BaZrGe2 in Pmn2_1, orthorhombic (+1% strain applied along the [010] axis) was studied in PBEsol, where its average volume per atom equals 24.2 Å³/atom.
When unstrained MgGeO3 (C2/c) is measured, the volume is 10.88 Å³/atom (293 K, diffraction). perovskite MgGeO3 in Pnma (+1.5% uniaxial strain along [001]) was studied in PBE+D3, where its average volume per atom equals 9.7 Å³/atom.
Within PBEsol, ordered Hf0.5Zr0.5 in R-3m, rhombohedral (under 3 GPa pressure) is found to have an average volume per atom of 21.3 Å³/atom.
Mo3Fe3GaGe in Pm, monoclinic was studied in PBE, where its average volume per atom equals 13.9 Å³/atom.